L12-ordered CoPt3: calculated and measured properties

C11: calculated: DFT-r2SCAN 339 GPa; DFT (LDA) 404 GPa; B3LYP 242 GPa; BLYP 259 GPa; PET-OMat-S (machine-learned potential) 291.1 GPa; vdW-DF-cx 337 GPa; DFT-HSE06 285.1 GPa; DFT-PBE 322 GPa; r²SCAN+rVV10 355 GPa; BEEF-vdW 285 GPa; DFT-PBEsol 367.4 GPa; r²SCAN0 318 GPa; PBE0 282 GPa; PBE+D3 352 GPa | experiment: 297 GPa (L12 ordered (Cu3Au type), single crystal, 300 K, inelastic neutron scattering)
Volume: calculated: revPBE+D3 14 Å³/atom; r²SCAN0 14.59 Å³/atom; TM 14.21 Å³/atom; vdW-DF 15.38 Å³/atom; MACE-MPA-0 (machine-learned potential) 14.69 Å³/atom; revPBE 14.88 Å³/atom; DFT-HSE06 14.63 Å³/atom; DFT-PBEsol 14.04 Å³/atom; rVV10 15.1 Å³/atom; PBE0 14.67 Å³/atom; DFT (LDA) 13.79 Å³/atom; optB88-vdW 14.69 Å³/atom; DFT-PBE 14.67 Å³/atom; rev-vdW-DF2 14.44 Å³/atom | experiment: 14.06 Å³/atom (diffraction)
C44: calculated: HSE06+D3 141 GPa; vdW-DF3-opt2 121 GPa; r²SCAN0 132 GPa; vdW-DF-cx 130 GPa; DFT-r2SCAN 118 GPa; r²SCAN+D3 126 GPa; DFT-HSE06 117 GPa; HSEsol 128 GPa; MS2 134 GPa; B3LYP 88.2 GPa; DFT (LDA) 143 GPa; DFT-PBE 111 GPa; DFT-PBEsol 130.8 GPa; PBE0 127 GPa | experiment: 102 GPa (L12 ordered (Cu3Au type), single crystal, 300 K, inelastic neutron scattering)
Lattice constant a: calculated: HSEsol 3.848 Å; DFT-r2SCAN 3.87 Å; rev-vdW-DF2 3.866 Å; DFT-PBE 3.886 Å; DFT-PBEsol 3.828 Å; DFT (LDA) 3.801 Å; PBE0 3.886 Å; vdW-DF3-opt2 3.859 Å; DFT-HSE06 3.883 Å; BLYP 3.963 Å; r²SCANh 3.873 Å; revPBE 3.905 Å; AM05 3.823 Å; vdW-DF-cx 3.841 Å | experiment: 3.831 Å (Cu3Au (L1_2) type, ordered at 700 C); 3.83 Å (cP4)
Net moment: calculated: WC 0.698 μB/atom; vdW-DF-cx+SOC 0.681 μB/atom; r²SCAN0 0.927 μB/atom; rev-vdW-DF2 0.718 μB/atom; DFT-PBEsol 0.706 μB/atom; DFT (LDA) 0.645 μB/atom; PBE0 0.855 μB/atom; DFT-r2SCAN 0.77 μB/atom; vdW-DF-cx 0.71 μB/atom; r²SCAN+D4 0.767 μB/atom; mTASK 0.78 μB/atom; LAK 0.877 μB/atom; r²SCAN+rVV10 0.767 μB/atom; DFT-PBE 0 μB/atom | experiment: 0.61 μB (saturation moment per atom); 0.7 μB (saturation moment per atom)